Simulation summary

HSE run on (11-20)-oriented trigonal In3PAs2 surface in #156, 8.5 Å thick layer finished: computed smallest direct gap = 1.683 eV [expt.: bulk In3PAs2 (alloy, F-43m): band gap = 0.7 eV (0 K, transmission edge and photoluminescence)]
r²SCAN run on BaPtSb in P-6m2, neutral Sb interstitial, 24-atom cell, from the pure elements (remark: doubtful: it includes the strain energy of another functional's geometry) finished: formation energy = 2.05 eV
LDA run on NiIrSi2 in Pmn21, Cu substituting for Ir, 25% Cu finished: density of states within about 0.4 eV of the Fermi level = 0.253 states/eV per atom
r2SCAN+rVV10 run on HfNi4As2 in P42/mnm, (001) surface, 3.8 Å film (remark: doubtful: it includes the strain energy of another functional's geometry) finished: surface energy = 1.78 J/m²
HSEsol run on GeSi5 in Imm2, (010) surface, 11.6 Å film, hydrogen-capped finished: computed smallest direct gap = 1.511 eV
GGA-PBEsol run on Hf2Ti2C3N in R3m finished: lattice constant a = 3.144 Å, lattice constant c = 30.62 Å
LDA (VWN) run on TaS2 in R-3m, sheet, 5 layers finished: density of states at the Fermi level = 0.498 states/eV per atom
GGA-PBEsol run on (10-10)-oriented trigonal Hf2ZrCN2 surface in #164, 11.3 Å thick layer finished: density of states within about 0.2 eV of the Fermi level = 0.280 states/eV per atom
LDA run on orthorhombic BN (boron nitride) in #42, free-standing 2D crystal, 1 layer thick finished: cleavage energy = 0.15 J/m²
GGA-PBEsol run on tetragonal Fe3Co2Ni in #123 finished: lattice constant a = 2.838 Å, lattice constant c = 8.183 Å
GGA-PBEsol run on Zn2SeTe in P3m1, P substituting for Te, 1 in 9 finished: substitution energy = 0.77 eV
r²SCAN run on (001)-oriented MoSi2-type Hf2Cu surface in #139, 11.2 Å thick layer finished: computed band gap = 0.00 eV